Computed values

B2 NiMn [No. 221], substitutional Pt on the Ni site (PtNi), 12.5% Pt doping; PBEsol; density of states within about 0.4 eV of the Fermi level: 0.793 states/eV per atom; spin polarisation near the Fermi level: -34.57 %; net spin moment of the cell: 34.69 μB; largest spin moment on one atom: 3.482 μB
Co1 Fe1 Ni1 [No. 156], substitutional Pt on the Fe site (PtFe), 1 of 9 replaced; LDA; density of states within about 0.4 eV of the Fermi level: 1.308 states/eV per atom; spin polarisation near the Fermi level: -39.27 %; net spin moment of the cell: 39.12 μB; largest spin moment on one atom: 2.339 μB
Cd4 S1 Se3 [No. 215]; Stillinger-Weber (force field); volume: 27.0 Å³/atom
C1 Ge4 Si3 [No. 156]; r²SCAN; density of states within about 0.2 eV of the Fermi level: 0.078 states/eV per atom
Al2 Pt3 Zn3 [No. 6], substitutional Sn on the Al site (SnAl) (12-fold site), 1 of 8 replaced; r²SCAN; lattice constant a: 5.351 Å; lattice constant b: 4.131 Å; lattice constant c: 5.356 Å; mean distance from the doped site to its 12 nearest neighbours: 2.848 Å; change in volume per atom: 2.125 %
hafnium diselenide [No. 164], substitutional Br on the Se site (BrSe), 25% Br-doped, under -0.75% (0001) epitaxial strain; PBE+D3(BJ); theoretical gap between filled and empty levels: 0.000 eV
H3 Li1 Mg1 [No. 161], neutral Mg on the Li site (MgLi), calculated in a cell of 70 atoms; r²SCAN (remark: doubtful: the moment doesn't fit the electron count, so bands are partly filled on this k-mesh); net spin moment of the cell: 0.750 μB; largest spin moment on one atom: 0.028 μB
laffittite (AgHgAsS3), neutral vacant S site (VS) (next to 2 Ag, 1 As and 1 Hg), 36-atom supercell, elemental reference states; PBE (remark: doubtful: it includes the strain energy of another functional's geometry); defect formation energy: 1.46 eV
TiVSi4 [F222], (110) surface, 6.0 Å film; PBEsol; surface energy: 2.64 J/m2
hexagonal Na3Sb [P63/mmc]; LDA; volume: 27.4 Å³/atom; vs measured: volume = 29.48 Å³/atom (diffraction)
GeSi2 [P3m1], neutral Ge vacancy (next to 4 Ge), 48-atom cell, Ge-rich; PET-MAD-S 1.6 (machine-learned potential); defect formation energy: 2.69 eV
A-lanthanum oxide, (0001) biaxial strain, ε∥ = +2%; PBE; lattice constant a: 4.016 Å; lattice constant c: 6.033 Å; vs measured: unstrained La2O3 (P-3m1): a = 3.938, c = 6.136 Å (298 K)
MgY2NiAg [Cmmm]; PBE; density of states within about 0.4 eV of the Fermi level: 0.776 states/eV per atom
C1 N3 Zr4 [No. 166], (11-20)-oriented surface, 4.9 Å thick film; PBE; density of states within about 0.2 eV of the Fermi level: 0.503 states/eV per atom
Cr8CN3 [C222]; MACE-MPA-0 (machine-learned potential); bulk modulus: 217 GPa
Mg4ZnO5 [C2/m], (100) surface, 4.3 Å film; PBEsol; ionization energy: 4.39 eV